First-principles data

Q: What does HSE06@PBE give for Zn3Hg3Mg2S8 (P3m1, no. 156) (+1% (0001) biaxial strain)?
A: The computed minimum direct energy gap is 1.299 eV.

Q: What does DFT-PBE give for CuAu (P-6m2, no. 187)?
A: The mean atomic volume is 15 Å3/atom.
Experimentally, CuAu (P4/mmm) has a volume of 14.39 Å³/atom (diffraction).